Calculated properties

[DFT-HSE06] ZrSe2 (zirconium selenide) (Pca2_1): calculated band gap = 1.32 eV; vs experiment: ZrSe2 (P-3m1): band gap 1.12 eV (single crystal, optical absorption)
[GFN1-xTB (tight binding)] AlB3N2As2 (P3m1): bulk modulus = 168 GPa
[DFT-PBE] SrCd2S3 (strontium cadmium sulfide) (Cmmm): density of states within about 0.2 eV of the Fermi level = 0.132 states/eV per atom
[DFT-PBE] intermetallic Ti3Zn (Pmm2), -1.5% isotropic strain within the (001) plane: density of states within about 0.2 eV of the Fermi level = 1.102 states/eV per atom, mean Fermi velocity = 1.496 10⁵ m/s, energy relative to the unstrained cell = 5.118 meV/atom, mean in-plane stress, positive in tension = -2.887 GPa
[MACE-MPA-0 (machine-learned potential)] ZrTi2VSi8 (Pmm2) (remark: without LO-TO splitting): highest zone-center phonon frequency = 422 cm-1
[DFT-PBEsol] ordered Sn0.5Ge0.25Si0.25 (P-4m2): volume = 27.7 Å³/atom
[Buckingham (force field)] anatase TiO2 (I4_1/amd), +1% isotropic strain within the (001) plane: volume = 11.5 Å³/atom; vs experiment: unstrained TiO2 (I41/amd): volume 11.36 Å³/atom (diffraction)
[Stillinger-Weber (force field)] ordered Hg0.4Zn0.6S0.4Se0.6 (R3m): shear modulus (Hill average) = 26.52 GPa, Young's modulus (Hill average) = 70.40 GPa, elastic constant C11 = 105.2 GPa, elastic constant C12 = 50.31 GPa, elastic constant C13 = 47.17 GPa, elastic constant C33 = 112.3 GPa
[RPBE] intermetallic Ir2TlPb2 (P-3m1), [0001] axis strained uniaxially by +2.4% (remark: doubtful: it includes the strain energy of another functional's geometry): energy relative to the unstrained cell = -1.747 meV/atom
[DFT-PBEsol] Hg3S2Se (P3m1): calculated band gap = 0.00 eV
[DFT-PBEsol] ordered Al0.5In0.5CuO2 (P-3m1): calculated band gap = 0.71 eV
[DFT-PBEsol] Ti3VWC5 (titanium vanadium tungsten carbide) (R3m): volume = 9.7 Å³/atom
[GFN1-xTB (tight binding)] Al4SbAs2P (P-42m): lowest optical phonon at the zone centre (negative if imaginary) = 28.30 cm⁻¹
[DFT-PBEsol] fcc Ti: bulk modulus = 115 GPa; vs experiment: Ti (phase not stated): bulk modulus 109 GPa (120 K)
[DFT-PBEsol] cubic perovskite KCdF3 (remark: doubtful): hole mass (harmonic mean over directions) = 0.966 m_e
[DFT-r2SCAN] Pd6GeBi (R-3m), +1.5% isotropic strain within the (0001) plane: strain normal to the (0001) plane = -1.322 %
[PET-OMat-S (machine-learned potential)] NiO (nickel oxide) (R-3m): volume = 9.4 Å³/atom; vs experiment: NiO (Fm-3m): volume 9.08 Å³/atom (diffraction)
[GFN1-xTB (tight binding)] ordered Sn0.1Ge0.1Si0.8C (R3m): hole mass (harmonic mean over directions) = 1.283 m_e
[PET-MAD-S 1.6+D3(BJ) (machine-learned potential)] ordered TlGaS0.25Se1.75 (Pm): shear modulus (Hill average) = 16.71 GPa, Young's modulus (Hill average) = 42.18 GPa, Poisson's ratio (Hill average) = 0.262
[DFT-r2SCAN] HfTaN2 (P4/mmm): volume = 11.1 Å³/atom
[PET-OMAD-S (machine-learned potential)] TaNbC (tantalum niobium carbide) (P3m1), [1-100] axis strained uniaxially by -1%: energy relative to the unstrained cell = 1.214 meV/atom, uniaxial stress, positive in tension = -2.660 GPa
[optB88-vdW] hcp Ru (P63/mmc), +0.5% biaxial strain in the (0001) plane: density of states within about 0.2 eV of the Fermi level = 0.832 states/eV per atom, mean Fermi velocity = 6.675 10⁵ m/s, energy relative to the unstrained cell = 1.396 meV/atom, mean in-plane stress, positive in tension = 3.007 GPa
[r2SCAN+D3(BJ)] HfSSe (P21/m): formation energy = -1.73 eV/atom
[SevenNet-0 (machine-learned potential)] FePtPd3Ni3 (P-4m2): bulk modulus = 189 GPa
[PBE+U] KTl2NiF6 (potassium thallium nickel fluoride) (C2/m): largest spin moment on one atom = 2.330 μB
[PET-MAD-S 1.6 (machine-learned potential)] scheelite ZrGeO4: volume = 10.5 Å³/atom; vs experiment: volume 10.41 Å³/atom (diffraction)
[MS2] PbSnTe2 (lead tin telluride) (R-3m) (remark: without LO-TO splitting): highest zone-center phonon frequency = 110 cm-1; vs experiment: Pb0.5Sn0.5Te (alloy, cubic rocksalt, Fm-3m): highest zone-centre phonon 41.13 cm⁻¹ (300 K, inelastic neutron scattering)
[SevenNet-0 (machine-learned potential)] Na2AgSbO4 (P-6m2): elastic constant C11 = 21.86 GPa, elastic constant C12 = 180.4 GPa, elastic constant C13 = 17.39 GPa, elastic constant C33 = 47.60 GPa, elastic constant C44 = 4.20 GPa
[MACE-MPA-0 (machine-learned potential)] LaAlTa2O8 (lanthanum aluminum tantalum oxide) (C2), -1% isotropic strain within the (100) plane: volume = 13.3 Å³/atom
[DFT-r2SCAN] Hf4Zr2CS5 (Cm): mean distance from the S site to its 6 nearest neighbours = 2.653 Å
[DFT-PBEsol] PbZrO3 (lead zirconium oxide) (Amm2), [010] axis strained uniaxially by +1.5%: energy relative to the unstrained cell = 1.715 meV/atom, uniaxial stress, positive in tension = 2.683 GPa
[Stillinger-Weber (force field)] HgZn3Se2Te2 (Pm): volume = 26.6 Å³/atom